Computed values

DFT (PBE) run on Co3CuTe4 (P2/m) finished: mean atomic volume = 19 Å³/atom
MACE-MPA-0 (machine-learned potential) run on tetragonal LaCuOSe (P4/nmm) finished: mean atomic volume = 18 Å³/atom; vs expt.: volume = 18.19 Å³/atom (diffraction)
DFT (PBE) run on orthorhombic Pt3Zn3AlIn (Amm2) finished: mean atomic volume = 16 Å³/atom
DFT (PBEsol) run on orthorhombic Ta3Nb3Sn2 (Pmm2), uniaxial strain ε = +1% along [100] finished: mean atomic volume = 18 Å³/atom
RPBE run on orthorhombic RbC8 (Fddd) finished: mean atomic volume = 14 Å³/atom
DFT (PBE) run on rhombohedral WNbCN (R3m) finished: mean atomic volume = 11 Å³/atom
MACE-MPA-0 (machine-learned potential) run on hexagonal LaIr3Ge2 (P6/mmm) finished: mean atomic volume = 18 Å³/atom
PBE+D3(BJ) run on trigonal In5Ga3Se6S2 (P3m1), uniaxial strain ε = -1.6% along [0001] finished: mean atomic volume = 26 Å³/atom
DFT (PBEsol) run on tetragonal GeSc2Se4 (I-4m2) finished: mean atomic volume = 23 Å³/atom
PET-OMat-S (machine-learned potential) run on Ru2CoPdSi8 (R3m) finished: mean atomic volume = 15 Å³/atom
DFT (PBEsol) run on tetragonal scheelite BiVO4, uniaxial strain ε = +0.75% along [110] finished: mean atomic volume = 13 Å³/atom; vs expt.: unstrained BiVO4 (Pbcn): volume = 13.46 Å³/atom (diffraction)
DFT (PBE) run on tetragonal LuTaO4 (P-4m2), at 4.5 GPa finished: mean atomic volume = 11 Å³/atom; vs expt.: LuTaO4 (P2/c) at ambient pressure: volume = 11.92 Å³/atom (diffraction)